[PET-OMAD-S (machine-learned potential)] MoWNb2 (F-43m): longitudinal sound velocity vl (polycrystalline) = 4.996 km s⁻¹, speed of sound (shear waves, polycrystal) = 2.320 km s⁻¹, θD from elastic constants = 306.2 K
[PET-OMAD-S (machine-learned potential)] InAlGa2N2As2 (Pm): longitudinal sound velocity vl (polycrystalline) = 5.435 km s⁻¹, speed of sound (shear waves, polycrystal) = 2.978 km s⁻¹, θD from elastic constants = 383.8 K
[PET-OMat-S (machine-learned potential)] Cu4IrHf (F-43m): longitudinal sound velocity vl (polycrystalline) = 4.599 km s⁻¹, speed of sound (shear waves, polycrystal) = 2.344 km s⁻¹, θD from elastic constants = 329.4 K
[PBEsol] GaCoMn2 (P4mm) (remark: doubtful): longitudinal sound velocity vl (polycrystalline) = 6.045 km s⁻¹, speed of sound (shear waves, polycrystal) = 3.380 km s⁻¹, θD from elastic constants = 498.3 K
[PET-MAD-S 1.6+D3(BJ) (machine-learned potential)] GaAlIn3Sb5 (Cm): longitudinal sound velocity vl (polycrystalline) = 3.764 km s⁻¹, speed of sound (shear waves, polycrystal) = 2.056 km s⁻¹, θD from elastic constants = 215.1 K
[MACE-MPA-0 (machine-learned potential)] lithium caesium sulphate (F-43m): longitudinal sound velocity vl (polycrystalline) = 4.530 km s⁻¹, speed of sound (shear waves, polycrystal) = 2.500 km s⁻¹, θD from elastic constants = 318.6 K
[SevenNet-l3i5 (machine-learned potential)] Sn2SiGe2 (Imm2): longitudinal sound velocity vl (polycrystalline) = 4.098 km s⁻¹, speed of sound (shear waves, polycrystal) = 1.912 km s⁻¹, θD from elastic constants = 213.3 K
[PET-MAD-S 1.6 (machine-learned potential)] half-Heusler SnPtMg: longitudinal sound velocity vl (polycrystalline) = 3.607 km s⁻¹, speed of sound (shear waves, polycrystal) = 1.559 km s⁻¹, θD from elastic constants = 189.9 K
[PET-OMat-S (machine-learned potential)] FeCo2Pb (Fm-3m): longitudinal sound velocity vl (polycrystalline) = 3.909 km s⁻¹, speed of sound (shear waves, polycrystal) = 1.525 km s⁻¹, θD from elastic constants = 212.7 K
[PBEsol] AgCu3Nb8 (I4mm): longitudinal sound velocity vl (polycrystalline) = 4.994 km s⁻¹, speed of sound (shear waves, polycrystal) = 1.951 km s⁻¹, θD from elastic constants = 260.7 K
[PBEsol] La8Se3S9 (Pm): longitudinal sound velocity vl (polycrystalline) = 4.739 km s⁻¹, speed of sound (shear waves, polycrystal) = 2.572 km s⁻¹, θD from elastic constants = 292.8 K
[MACE-MPA-0 (machine-learned potential)] Co4NiTa (F-43m): longitudinal sound velocity vl (polycrystalline) = 5.889 km s⁻¹, speed of sound (shear waves, polycrystal) = 2.932 km s⁻¹, θD from elastic constants = 427.0 K
[PBEsol] Ga4SiGeTe2 (I-4): longitudinal sound velocity vl (polycrystalline) = 4.330 km s⁻¹, speed of sound (shear waves, polycrystal) = 2.479 km s⁻¹, θD from elastic constants = 277.2 K
[PBEsol] Al3PAs2 (Pmm2): longitudinal sound velocity vl (polycrystalline) = 6.342 km s⁻¹, speed of sound (shear waves, polycrystal) = 3.554 km s⁻¹, θD from elastic constants = 420.2 K
[MACE-MPA-0 (machine-learned potential)] InNiRhLi (F-43m): longitudinal sound velocity vl (polycrystalline) = 4.246 km s⁻¹, speed of sound (shear waves, polycrystal) = 1.866 km s⁻¹, θD from elastic constants = 256.2 K
[MACE-MPA-0 (machine-learned potential)] Cu4PdSb (F-43m): longitudinal sound velocity vl (polycrystalline) = 4.037 km s⁻¹, speed of sound (shear waves, polycrystal) = 1.858 km s⁻¹, θD from elastic constants = 257.1 K
[PBEsol] Ca4H6BrCl (C2/m) (remark: doubtful: it relaxed to a cell whose proportions differ from the given one's by over 8%): longitudinal sound velocity vl (polycrystalline) = 5.610 km s⁻¹, speed of sound (shear waves, polycrystal) = 3.316 km s⁻¹, θD from elastic constants = 454.1 K
[PBEsol] NiMn2Cr (P4/mmm) (remark: doubtful): longitudinal sound velocity vl (polycrystalline) = 5.909 km s⁻¹, speed of sound (shear waves, polycrystal) = 3.131 km s⁻¹, θD from elastic constants = 463.8 K
[PET-OMAD-S (machine-learned potential)] Ti3HfP4 (Pm-3m): longitudinal sound velocity vl (polycrystalline) = 6.509 km s⁻¹, speed of sound (shear waves, polycrystal) = 3.562 km s⁻¹, θD from elastic constants = 472.1 K
[PBEsol] TiNbSi4 (Amm2): longitudinal sound velocity vl (polycrystalline) = 7.690 km s⁻¹, speed of sound (shear waves, polycrystal) = 4.556 km s⁻¹, θD from elastic constants = 619.3 K
[PBEsol] ZnSbSe (Pmn21): longitudinal sound velocity vl (polycrystalline) = 3.590 km s⁻¹, speed of sound (shear waves, polycrystal) = 1.663 km s⁻¹, θD from elastic constants = 197.4 K
[PBEsol] Sn2Pd (Pnnm): longitudinal sound velocity vl (polycrystalline) = 3.930 km s⁻¹, speed of sound (shear waves, polycrystal) = 1.951 km s⁻¹, θD from elastic constants = 232.3 K; vs lab value: Sn2Pd (tetragonal, I41/acd): Debye temperature 172.2 K (calorimetric, low-temperature heat capacity)
[PBEsol] Rb3KNa4S4 (I4mm): longitudinal sound velocity vl (polycrystalline) = 3.951 km s⁻¹, speed of sound (shear waves, polycrystal) = 2.195 km s⁻¹, θD from elastic constants = 243.3 K
[PBEsol] CsRbTlInTe2 (Pm): longitudinal sound velocity vl (polycrystalline) = 2.053 km s⁻¹, speed of sound (shear waves, polycrystal) = 1.063 km s⁻¹, θD from elastic constants = 102.1 K
[PBEsol] Cd4ZnS3Te2 (P1): longitudinal sound velocity vl (polycrystalline) = 3.815 km s⁻¹, speed of sound (shear waves, polycrystal) = 1.833 km s⁻¹, θD from elastic constants = 205.1 K
[MACE-MPA-0 (machine-learned potential)] Au7Si (Fm-3m): longitudinal sound velocity vl (polycrystalline) = 2.892 km s⁻¹, speed of sound (shear waves, polycrystal) = 0.677 km s⁻¹, θD from elastic constants = 88.10 K
[r2SCAN] VMo (Pm-3m): longitudinal sound velocity vl (polycrystalline) = 6.178 km s⁻¹, speed of sound (shear waves, polycrystal) = 2.757 km s⁻¹, θD from elastic constants = 381.3 K
[PBEsol] Mo3NbCN (Imm2): longitudinal sound velocity vl (polycrystalline) = 7.448 km s⁻¹, speed of sound (shear waves, polycrystal) = 4.240 km s⁻¹, θD from elastic constants = 609.6 K
[PBEsol] AgCuAu2Sc2 (I4/mmm): longitudinal sound velocity vl (polycrystalline) = 4.187 km s⁻¹, speed of sound (shear waves, polycrystal) = 2.086 km s⁻¹, θD from elastic constants = 270.5 K
[PBEsol] Al4Zr5Hf3 (Cm): longitudinal sound velocity vl (polycrystalline) = 4.935 km s⁻¹, speed of sound (shear waves, polycrystal) = 2.796 km s⁻¹, θD from elastic constants = 339.9 K
[PBEsol] TaNb3Mo3Pt (Pmmm): longitudinal sound velocity vl (polycrystalline) = 5.486 km s⁻¹, speed of sound (shear waves, polycrystal) = 2.755 km s⁻¹, θD from elastic constants = 362.7 K
[MACE-MPA-0 (machine-learned potential)] Zr3MgO (Pm-3m): longitudinal sound velocity vl (polycrystalline) = 5.915 km s⁻¹, speed of sound (shear waves, polycrystal) = 3.252 km s⁻¹, θD from elastic constants = 407.7 K